Q: What does DFT-PBE give for Pt₃NiSi₄ (space group Pm) (+2% equibiaxial strain in (001), other strain components zero)?
A: The average distance from each atom to its closest neighbor is 2.407 Å, the shortest bond length from Si to its first coordination sphere is 2.380 Å and the d_max from Si to its first coordination shell is 2.819 Å.

Q: What does DFT (LDA) give for Ag₂CuSn (space group Pmn2₁) (-3.6% (001) biaxial strain)?
A: The density of states within about 0.2 eV of the Fermi energy is 0.256 states/eV per atom.

Task: estimate the PET-OMat-S (machine-learned potential) result for GaAl₂Sb₃ (space group Cmcm).
Answer: volume per atom 29.0 Å3/atom

Q: What does PBEsol+D3(BJ) give for NaLiBi₂O₆ (space group R3)?
A: The volume per atom is 12.6 Å3/atom.

Task: estimate the DFT (LDA) result for HfWO₄ (space group P2₁) (remark: doubtful: it includes the strain energy of another functional's geometry).
Answer: formation energy per atom -2.97 eV per atom

Task: estimate the DFT-PBE result for theta-Al2O3 (space group C2/m) (+1% uniaxial strain along [010]).
Answer: length of lattice vector a 11.88 Å, unit-cell edge length b 2.970 Å, c-axis lattice parameter 5.674 Å, mass per unit volume 3.488 g/cm^3, average distance from each atom to its closest neighbor 1.804 Å and shortest bond length from Al to its first coordination sphere 1.771 Å
Experiment gives Al2O3 (C2/m) a = 11.86, c = 5.63 Å (powder, X-ray diffraction, on the paper's own axes). Experiment gives unstrained Al2O3 (θ, monoclinic, C2/m) a density of 3.56 g/cm³.

Q: What does DFT-PBEsol give for 8H-zinc monosulfide (space group P6₃mc) (under 2 GPa pressure)?
A: The length of lattice vector a is 3.758 Å, the c-axis lattice parameter is 24.58 Å, the mass per unit volume is 4.307 g/cm^3, the average distance from each atom to its closest neighbor is 2.301 Å, the shortest bond length from S to its first coordination sphere is 2.301 Å and the d_max from S to its first coordination shell is 2.306 Å.
Experimentally, ZnS (8H, P63mc) at ambient pressure has a = 3.82, c = 24.96 Å. Experimentally, ZnS (wurtzite, P63mc) at ambient pressure has a density of 4.1 g/cm³ (300 K).

Q: What does rev-vdW-DF2 give for Ge2SSe (space group P21/m)?
A: The effective mass of electrons is 0.25 m_e.

Task: estimate the rev-vdW-DF2 result for As2CoAlO6 (space group Pmm2).
Answer: effective mass of electrons 0.33 m_e

Q: What does DFT-PBEsol give for BaSr₂Nb₃O₉ (space group P4/mmm) (+2.4% equibiaxial strain in (110), other strain components zero)?
A: The density of states within about 0.4 eV of the Fermi energy is 0.252 states/eV per atom and the average of the two in-plane principal stresses (tension taken as positive) is 9.128 GPa.

Task: estimate the rVV10 result for a sheet of GeSb₂Se₂Te₂ (uniaxial strain of -2% in the sheet plane, transverse to the shortest primitive vector).
Answer: harmonic average of the effective mass of holes over crystal directions 0.464 m_e, energy difference ΔE with respect to the unstrained lattice 2.102 meV atom⁻¹ and uniaxial membrane stress (negative in compression) -1.567 N/m

Task: estimate the DFT (LDA) result for Tl2BiAsSnS6 (space group P3).
Answer: formation energy per atom -0.38 eV per atom